First-principles data

corundum (aluminum(III) oxide); Boltzmann equation in r2SCAN; ratio of coherence conductivity κ_c to total lattice thermal conductivity κ_L at 300 K (BTE with the r2SCAN functional) 1.71 %; κ_L anisotropy (max/min) at 300 K from the r²SCAN phonon BTE 1.10; 300 K lattice thermal conductivity (LTC) in the lowest-κ direction from r2SCAN Boltzmann transport calculations 34.67 W/(m K); average phonon linewidth-to-frequency ratio at 300 K from the Boltzmann transport equation with r2SCAN 0.73 %; Tr(κ_L)/3 (r2SCAN, T = 300 K) 35.8 W/(m K) [experiment: thermal conductivity = 30 W/(m K) (300 K)]
LiGaS2 (Pna21); Boltzmann equation in r2SCAN+rVV10; ratio of coherence conductivity κ_c to total lattice thermal conductivity κ_L at 300 K (BTE with the r2SCAN functional) 1.20 %; κ_L anisotropy (max/min) at 300 K from the r²SCAN phonon BTE 1.24; 300 K lattice thermal conductivity (LTC) in the lowest-κ direction from r2SCAN Boltzmann transport calculations 10.55 W/(m K); average phonon linewidth-to-frequency ratio at 300 K from the Boltzmann transport equation with r2SCAN 0.84 %; mean κ_lat at T = 300 K obtained by solving the phonon Boltzmann equation with r2SCAN force constants 11.69 W/(m K) [experiment: thermal conductivity = 10.06 W/(m K) (along c, 296.6 K, laser flash)]
thorium tellurite (P2_1/c); Boltzmann equation in r2SCAN; ratio of coherence conductivity κ_c to total lattice thermal conductivity κ_L at 300 K (BTE with the r2SCAN functional) 20.22 %; κ_L anisotropy (max/min) at 300 K from the r²SCAN phonon BTE 1.37; 300 K lattice thermal conductivity (LTC) in the lowest-κ direction from r2SCAN Boltzmann transport calculations 1.25 W/(m K); average phonon linewidth-to-frequency ratio at 300 K from the Boltzmann transport equation with r2SCAN 2.90 %; Tr(κ_L)/3 (r2SCAN, T = 300 K) 1.53 W/(m K)
wurtzite-derived Mg2SbN3; Boltzmann equation in r2SCAN; ratio of coherence conductivity κ_c to total lattice thermal conductivity κ_L at 300 K (BTE with the r2SCAN functional) 0.36 %; κ_L anisotropy (max/min) at 300 K from the r²SCAN phonon BTE 1.25; 300 K lattice thermal conductivity (LTC) in the lowest-κ direction from r2SCAN Boltzmann transport calculations 38.36 W/(m K); average phonon linewidth-to-frequency ratio at 300 K from the Boltzmann transport equation with r2SCAN 0.48 %; mean κ_lat at T = 300 K obtained by solving the phonon Boltzmann equation with r2SCAN force constants 41.72 W/(m K); direction-averaged κ_L (r2SCAN, 300 K, 20 nm grains) 7.4 W/(m K)
wurtzite-derived Zn3MoN4; Boltzmann equation in r2SCAN; ratio of coherence conductivity κ_c to total lattice thermal conductivity κ_L at 300 K (BTE with the r2SCAN functional) 0.84 %; κ_L anisotropy (max/min) at 300 K from the r²SCAN phonon BTE 1.22; lattice thermal conductivity along the least conductive direction at 300 K (r2SCAN) 28.9 W/(m K); average phonon linewidth-to-frequency ratio at 300 K from the Boltzmann transport equation with r2SCAN 1.08 %; mean κ_lat at T = 300 K obtained by solving the phonon Boltzmann equation with r2SCAN force constants 31.42 W/(m K)
Cu2Al2Se3S (C2); Boltzmann equation in r2SCAN; ratio of coherence conductivity κ_c to total lattice thermal conductivity κ_L at 300 K (BTE with the r2SCAN functional) 1.68 %; κ_L anisotropy (max/min) at 300 K from the r²SCAN phonon BTE 1.09; 300 K lattice thermal conductivity (LTC) in the lowest-κ direction from r2SCAN Boltzmann transport calculations 5.50 W/(m K); average phonon linewidth-to-frequency ratio at 300 K from the Boltzmann transport equation with r2SCAN 2.38 %; Tr(κ_L)/3 (r2SCAN, T = 300 K) 5.71 W/(m K)
CaBe2As2 (P-3m1); Boltzmann equation in r2SCAN; ratio of coherence conductivity κ_c to total lattice thermal conductivity κ_L at 300 K (BTE with the r2SCAN functional) 0.41 %; κ_L anisotropy (max/min) at 300 K from the r²SCAN phonon BTE 1.97; 300 K lattice thermal conductivity (LTC) in the lowest-κ direction from r2SCAN Boltzmann transport calculations 15.76 W/(m K); average phonon linewidth-to-frequency ratio at 300 K from the Boltzmann transport equation with r2SCAN 0.60 %; Tr(κ_L)/3 (r2SCAN, T = 300 K) 26.0 W/(m K)
K3Ge3N5 (P-1); Boltzmann equation in r2SCAN; ratio of coherence conductivity κ_c to total lattice thermal conductivity κ_L at 300 K (BTE with the r2SCAN functional) 8.93 %; κ_L anisotropy (max/min) at 300 K from the r²SCAN phonon BTE 1.28; lattice thermal conductivity along the least conductive direction at 300 K (r2SCAN) 3.39 W/(m K); average phonon linewidth-to-frequency ratio at 300 K from the Boltzmann transport equation with r2SCAN 1.71 %; mean κ_lat at T = 300 K obtained by solving the phonon Boltzmann equation with r2SCAN force constants 3.93 W/(m K)
double perovskite Ca2ScSbO6; Boltzmann equation in r2SCAN; ratio of coherence conductivity κ_c to total lattice thermal conductivity κ_L at 300 K (BTE with the r2SCAN functional) 7.75 %; κ_L anisotropy (max/min) at 300 K from the r²SCAN phonon BTE 1.11; 300 K lattice thermal conductivity (LTC) in the lowest-κ direction from r2SCAN Boltzmann transport calculations 6.68 W/(m K); average phonon linewidth-to-frequency ratio at 300 K from the Boltzmann transport equation with r2SCAN 1.80 %; Tr(κ_L)/3 (r2SCAN, T = 300 K) 6.93 W/(m K)
CuZnAlTe3 (Cm); Boltzmann equation in r2SCAN+rVV10; ratio of coherence conductivity κ_c to total lattice thermal conductivity κ_L at 300 K (BTE with the r2SCAN functional) 0.44 %; κ_L anisotropy (max/min) at 300 K from the r²SCAN phonon BTE 1.20; 300 K lattice thermal conductivity (LTC) in the lowest-κ direction from r2SCAN Boltzmann transport calculations 10.29 W/(m K); average phonon linewidth-to-frequency ratio at 300 K from the Boltzmann transport equation with r2SCAN 1.11 %; direction-averaged lattice thermal conductivity κ_L at 300 K from dispersion-corrected r2SCAN 11.14 W/(m K)
CuMgInTe3 (Cm); Boltzmann equation in r2SCAN+rVV10; ratio of coherence conductivity κ_c to total lattice thermal conductivity κ_L at 300 K (BTE with the r2SCAN functional) 0.69 %; r2SCAN+rVV10 anisotropy ratio (max/min) of the lattice thermal conductivity at 300 K 1.31; smallest principal value of the lattice thermal conductivity tensor at 300 K from r²SCAN with van der Waals interactions 5.50 W/(m K); r2SCAN+vdW average phonon linewidth-to-frequency ratio at 300 K 1.4 %; mean κ_lat at T = 300 K obtained by solving the phonon Boltzmann equation with r2SCAN force constants 6.19 W/(m K)
MgSn(BO3)2 (R-3); Boltzmann equation in r2SCAN+rVV10; ratio of coherence conductivity κ_c to total lattice thermal conductivity κ_L at 300 K (BTE with the r2SCAN functional) 1.39 %; κ_L anisotropy (max/min) at 300 K from the r²SCAN phonon BTE 1.42; 300 K lattice thermal conductivity (LTC) in the lowest-κ direction from r2SCAN Boltzmann transport calculations 13.58 W/(m K); average phonon linewidth-to-frequency ratio at 300 K from the Boltzmann transport equation with r2SCAN 0.73 %; mean κ_lat at T = 300 K obtained by solving the phonon Boltzmann equation with r2SCAN force constants 17.37 W/(m K)
hexagonal cadmium(II) telluride; Boltzmann equation in r2SCAN+rVV10; ratio of coherence conductivity κ_c to total lattice thermal conductivity κ_L at 300 K (BTE with the r2SCAN functional) 1.48 %; r2SCAN+rVV10 anisotropy ratio (max/min) of the lattice thermal conductivity at 300 K 1.06; smallest principal value of the lattice thermal conductivity tensor at 300 K from r²SCAN with van der Waals interactions 3.75 W/(m K); r2SCAN+vdW average phonon linewidth-to-frequency ratio at 300 K 3.0 %; mean κ_lat at T = 300 K obtained by solving the phonon Boltzmann equation with r2SCAN force constants 3.83 W/(m K) [experiment: CdTe (F-43m): thermal conductivity = 6.28 W/(m K) (lattice part)]
Sc2OSe2 (C2/m); Boltzmann equation in r2SCAN; ratio of coherence conductivity κ_c to total lattice thermal conductivity κ_L at 300 K (BTE with the r2SCAN functional) 3.15 %; κ_L anisotropy (max/min) at 300 K from the r²SCAN phonon BTE 2.50; lattice thermal conductivity along the least conductive direction at 300 K (r2SCAN) 4.29 W/(m K); average phonon linewidth-to-frequency ratio at 300 K from the Boltzmann transport equation with r2SCAN 1.43 %; mean κ_lat at T = 300 K obtained by solving the phonon Boltzmann equation with r2SCAN force constants 7.16 W/(m K)
As2OSe2 (P-1); Boltzmann equation in r2SCAN+rVV10; ratio of coherence conductivity κ_c to total lattice thermal conductivity κ_L at 300 K (BTE with the r2SCAN functional) 10.00 %; κ_L anisotropy (max/min) at 300 K from the r²SCAN phonon BTE 2.62; 300 K lattice thermal conductivity (LTC) in the lowest-κ direction from r2SCAN Boltzmann transport calculations 0.80 W/(m K); average phonon linewidth-to-frequency ratio at 300 K from the Boltzmann transport equation with r2SCAN 2.20 %; mean κ_lat at T = 300 K obtained by solving the phonon Boltzmann equation with r2SCAN force constants 1.38 W/(m K)
half-Heusler NdPdBi; Boltzmann equation in r2SCAN+rVV10; ratio of coherence conductivity κ_c to total lattice thermal conductivity κ_L at 300 K (BTE with the r2SCAN functional) 0.71 %; κ_L anisotropy (max/min) at 300 K from the r²SCAN phonon BTE 1.00; 300 K lattice thermal conductivity (LTC) in the lowest-κ direction from r2SCAN Boltzmann transport calculations 5.25 W/(m K); r2SCAN+vdW average phonon linewidth-to-frequency ratio at 300 K 0.9 %; direction-averaged lattice thermal conductivity κ_L at 300 K from dispersion-corrected r2SCAN 5.25 W/(m K)
BaP4Te2 (Pnma); Boltzmann equation in r2SCAN+rVV10; ratio of coherence conductivity κ_c to total lattice thermal conductivity κ_L at 300 K (BTE with the r2SCAN functional) 6.73 %; κ_L anisotropy (max/min) at 300 K from the r²SCAN phonon BTE 5.31; 300 K lattice thermal conductivity (LTC) in the lowest-κ direction from r2SCAN Boltzmann transport calculations 0.92 W/(m K); average phonon linewidth-to-frequency ratio at 300 K from the Boltzmann transport equation with r2SCAN 0.96 %; mean κ_lat at T = 300 K obtained by solving the phonon Boltzmann equation with r2SCAN force constants 2.24 W/(m K)
InSiS3 (P-31m); Boltzmann equation in r2SCAN+rVV10; ratio of coherence conductivity κ_c to total lattice thermal conductivity κ_L at 300 K (BTE with the r2SCAN functional) 2.70 %; κ_L anisotropy (max/min) at 300 K from the r²SCAN phonon BTE 3.31; smallest principal value of the lattice thermal conductivity tensor at 300 K from r²SCAN with van der Waals interactions 2.07 W/(m K); r2SCAN+vdW average phonon linewidth-to-frequency ratio at 300 K 1.9 %
Cu2HfTe3 (C2/m); Boltzmann equation in r2SCAN; ratio of coherence conductivity κ_c to total lattice thermal conductivity κ_L at 300 K (BTE with the r2SCAN functional) 4.02 %; κ_L anisotropy (max/min) at 300 K from the r²SCAN phonon BTE 2.28; 300 K lattice thermal conductivity (LTC) in the lowest-κ direction from r2SCAN Boltzmann transport calculations 1.52 W/(m K); average phonon linewidth-to-frequency ratio at 300 K from the Boltzmann transport equation with r2SCAN 2.37 %; Tr(κ_L)/3 (r2SCAN, T = 300 K) 2.4 W/(m K)
CdZn4Se4S (Imm2); Boltzmann equation in r2SCAN; ratio of coherence conductivity κ_c to total lattice thermal conductivity κ_L at 300 K (BTE with the r2SCAN functional) 1.91 %; κ_L anisotropy (max/min) at 300 K from the r²SCAN phonon BTE 1.35; 300 K lattice thermal conductivity (LTC) in the lowest-κ direction from r2SCAN Boltzmann transport calculations 8.19 W/(m K); average phonon linewidth-to-frequency ratio at 300 K from the Boltzmann transport equation with r2SCAN 1.17 %; Tr(κ_L)/3 (r2SCAN, T = 300 K) 9.5 W/(m K)
Mg2GaAsN4 (Pmn2_1); Boltzmann equation in r2SCAN; ratio of coherence conductivity κ_c to total lattice thermal conductivity κ_L at 300 K (BTE with the r2SCAN functional) 0.38 %; ratio of the largest to the smallest principal lattice thermal conductivity at 300 K calculated with r2SCAN 1.46; lattice thermal conductivity along the least conductive direction at 300 K (r2SCAN) 45.6 W/(m K); mean fractional phonon linewidth ⟨Γ/ω⟩ at T = 300 K from r²SCAN 0.5 %; mean κ_lat at T = 300 K obtained by solving the phonon Boltzmann equation with r2SCAN force constants 59.11 W/(m K)
Ta2Se9 (P-1); Boltzmann equation in r2SCAN+rVV10; ratio of coherence conductivity κ_c to total lattice thermal conductivity κ_L at 300 K (BTE with the r2SCAN functional) 8.44 %; κ_L anisotropy (max/min) at 300 K from the r²SCAN phonon BTE 6.58; 300 K lattice thermal conductivity (LTC) in the lowest-κ direction from r2SCAN Boltzmann transport calculations 0.55 W/(m K); average phonon linewidth-to-frequency ratio at 300 K from the Boltzmann transport equation with r2SCAN 2.27 %; mean κ_lat at T = 300 K obtained by solving the phonon Boltzmann equation with r2SCAN force constants 1.63 W/(m K)
Li5Cu(PO4)2 (Pm); Boltzmann equation in r2SCAN; ratio of coherence conductivity κ_c to total lattice thermal conductivity κ_L at 300 K (BTE with the r2SCAN functional) 15.47 %; κ_L anisotropy (max/min) at 300 K from the r²SCAN phonon BTE 1.34; 300 K lattice thermal conductivity (LTC) in the lowest-κ direction from r2SCAN Boltzmann transport calculations 2.76 W/(m K); average phonon linewidth-to-frequency ratio at 300 K from the Boltzmann transport equation with r2SCAN 3.24 %; Tr(κ_L)/3 (r2SCAN, T = 300 K) 3.21 W/(m K)
Mg2InPN4 (Pmn2_1); Boltzmann equation in r2SCAN; ratio of coherence conductivity κ_c to total lattice thermal conductivity κ_L at 300 K (BTE with the r2SCAN functional) 0.57 %; κ_L anisotropy (max/min) at 300 K from the r²SCAN phonon BTE 1.34; lattice thermal conductivity along the least conductive direction at 300 K (r2SCAN) 25.1 W/(m K); average phonon linewidth-to-frequency ratio at 300 K from the Boltzmann transport equation with r2SCAN 0.58 %; mean κ_lat at T = 300 K obtained by solving the phonon Boltzmann equation with r2SCAN force constants 30.70 W/(m K)
Sr4LaO(BO3)3 (Cm); Boltzmann equation in r2SCAN; ratio of coherence conductivity κ_c to total lattice thermal conductivity κ_L at 300 K (BTE with the r2SCAN functional) 32.00 %; ratio of the largest to the smallest principal lattice thermal conductivity at 300 K calculated with r2SCAN 1.33; lattice thermal conductivity along the least conductive direction at 300 K (r2SCAN) 1.03 W/(m K); mean fractional phonon linewidth ⟨Γ/ω⟩ at T = 300 K from r²SCAN 5.6 %; mean κ_lat at T = 300 K obtained by solving the phonon Boltzmann equation with r2SCAN force constants 1.17 W/(m K)
InGeSe3 (P-31m); Boltzmann equation in r2SCAN+rVV10; ratio of coherence conductivity κ_c to total lattice thermal conductivity κ_L at 300 K (BTE with the r2SCAN functional) 3.65 %; κ_L anisotropy (max/min) at 300 K from the r²SCAN phonon BTE 3.55; 300 K lattice thermal conductivity (LTC) in the lowest-κ direction from r2SCAN Boltzmann transport calculations 1.29 W/(m K); average phonon linewidth-to-frequency ratio at 300 K from the Boltzmann transport equation with r2SCAN 1.89 %; direction-averaged lattice thermal conductivity κ_L at 300 K from dispersion-corrected r2SCAN 3.47 W/(m K)
HfSeS (P3m1); Boltzmann equation in r2SCAN+rVV10; ratio of coherence conductivity κ_c to total lattice thermal conductivity κ_L at 300 K (BTE with the r2SCAN functional) 0.00 %; κ_L anisotropy (max/min) at 300 K from the r²SCAN phonon BTE 6.10; 300 K lattice thermal conductivity (LTC) in the lowest-κ direction from r2SCAN Boltzmann transport calculations 2.36 W/(m K); average phonon linewidth-to-frequency ratio at 300 K from the Boltzmann transport equation with r2SCAN 3.10 %; direction-averaged lattice thermal conductivity κ_L at 300 K from dispersion-corrected r2SCAN 10.4 W/(m K)
lutetium orthotantalate (P2/c); Boltzmann equation in r2SCAN; ratio of coherence conductivity κ_c to total lattice thermal conductivity κ_L at 300 K (BTE with the r2SCAN functional) 7.14 %; κ_L anisotropy (max/min) at 300 K from the r²SCAN phonon BTE 2.03; lattice thermal conductivity along the least conductive direction at 300 K (r2SCAN) 2.97 W/(m K); average phonon linewidth-to-frequency ratio at 300 K from the Boltzmann transport equation with r2SCAN 2.28 %; mean κ_lat at T = 300 K obtained by solving the phonon Boltzmann equation with r2SCAN force constants 4.77 W/(m K)
MgCdSe2 (P-4m2); Boltzmann equation in r2SCAN; ratio of coherence conductivity κ_c to total lattice thermal conductivity κ_L at 300 K (BTE with the r2SCAN functional) 0.78 %; κ_L anisotropy (max/min) at 300 K from the r²SCAN phonon BTE 1.21; 300 K lattice thermal conductivity (LTC) in the lowest-κ direction from r2SCAN Boltzmann transport calculations 6.66 W/(m K); average phonon linewidth-to-frequency ratio at 300 K from the Boltzmann transport equation with r2SCAN 1.11 %; Tr(κ_L)/3 (r2SCAN, T = 300 K) 7.6 W/(m K)
YNbN2 (P6_3/mmc); Boltzmann equation in r2SCAN; ratio of coherence conductivity κ_c to total lattice thermal conductivity κ_L at 300 K (BTE with the r2SCAN functional) 0.08 %; mean fractional phonon linewidth ⟨Γ/ω⟩ at T = 300 K from r²SCAN 0.3 %
ErYAl2O6 (Pmc21); Boltzmann equation in r2SCAN; ratio of coherence conductivity κ_c to total lattice thermal conductivity κ_L at 300 K (BTE with the r2SCAN functional) 6.41 %; κ_L anisotropy (max/min) at 300 K from the r²SCAN phonon BTE 1.17; 300 K lattice thermal conductivity (LTC) in the lowest-κ direction from r2SCAN Boltzmann transport calculations 8.46 W/(m K); average phonon linewidth-to-frequency ratio at 300 K from the Boltzmann transport equation with r2SCAN 1.52 %; Tr(κ_L)/3 (r2SCAN, T = 300 K) 9.26 W/(m K)
cotunnite-type strontium dihydride; Boltzmann equation in r2SCAN; ratio of coherence conductivity κ_c to total lattice thermal conductivity κ_L at 300 K (BTE with the r2SCAN functional) 2.00 %; κ_L anisotropy (max/min) at 300 K from the r²SCAN phonon BTE 1.14; 300 K lattice thermal conductivity (LTC) in the lowest-κ direction from r2SCAN Boltzmann transport calculations 8.35 W/(m K); average phonon linewidth-to-frequency ratio at 300 K from the Boltzmann transport equation with r2SCAN 2.90 %; mean κ_lat at T = 300 K obtained by solving the phonon Boltzmann equation with r2SCAN force constants 8.75 W/(m K)